Simulation summary

At the PBE+D3 level, Fe2P-type Pt2Ge shows an E_form of -0.38 eV per atom.
At the MS2 level, orthorhombic CeTe3 (cerium telluride) [Cmcm] shows a Ce spin moment of 0.96 Bohr magnetons.
At the vdW-DF-cx level, orthorhombic Rh2Si (rhodium silicide) [Pnma] shows a net magnetization of 0.00 Bohr magnetons per atom.
Experiment gives CrF2 (P21/c) an ordered moment of 4 μB (distorted rutile, for Cr). At the optB86b-vdW level, CrF2 [P21/c] shows a Cr spin moment of 3.06 Bohr magnetons.
According to DFT-PBEsol, monoclinic Al2Mo3O12 has a static dielectric constant ε0 of 6.7.
At the revPBE level, half-Heusler TiPtSn [F-43m] shows an E_form of -0.81 eV per atom.
At the vdW-DF2 level, orthorhombic CoGa2O4 (cobalt gallium oxide) [Imma] shows a volume per atom of 11.2 Å3/atom.
In experiments on CuSbS2 (Pnma), a = 6.021, b = 3.802, c = 14.501 Å (orthorhombic chalcostibite, powder XRD, on the paper's own axes). According to RPBE, chalcostibite CuSbS2 [Pnma] has an a-axis lattice constant of 6.230 Å, a length of lattice vector b of 3.881 Å and a lattice constant c of 14.818 Å.
As measured, ZnSeO3 (Pbca) has a volume of 13.40 Å³/atom (diffraction). At the PET-OMATPES (a learned potential that was trained on r²SCAN), at its own relaxed structure and not DFT's level, orthorhombic ZnSeO3 [Pbca] shows a volume per atom of 13.4 Å3/atom.
Experimentally, BaY2CuO5 (Pnma) has a formation enthalpy of -2660 kJ/mol (orthorhombic Pnma, 298 K, dissolution calorimetry). According to r²SCAN+D3, Y-211 (BaY2CuO5) has an E_form of -3.03 eV per atom.
Measurements on K4Nb2S11 (Pca21) find a = 13.107, b = 7.471, c = 17.966 Å (293 K, diffraction, on the paper's own axes). At the HSEsol level, orthorhombic K4Nb2S11 (potassium niobium sulfide) [Pca21] shows an a-axis lattice constant of 13.153 Å, a length of lattice vector b of 7.422 Å and a lattice constant c of 17.889 Å.
At the revTPSS level, cubic BaZrO3 shows a second-order elastic constant C33 of 316 GPa, a second-order elastic constant C44 of 86.0 GPa and a second-order elastic constant C66 of 86.0 GPa.
At the LC-ωPBE level, orthorhombic Ba3Dy2P4S16 [Pbcn] (using the r²SCAN-relaxed structure) (remark: 4f levels left out) shows a calculated Eg^dir of 8.53 eV.
In experiments on Cs2AgSbCl6 (Fm-3m), a = 10.664 Å (single crystal, 213 K, single-crystal X-ray diffraction). At the MS2 level, Cs2AgSbCl6 double perovskite shows an a-axis lattice constant of 10.718 Å.
According to revTPSS, chalcanthite (CuSO4·5H2O) has a net magnetization of 0.05 Bohr magnetons per atom.
In the lab, NiF2 (P42/mnm) shows a volume of 11.11 Å³/atom (diffraction). At the vdW-DF-cx level, rutile NiF2 [P42/mnm] shows a volume per atom of 11.1 Å3/atom.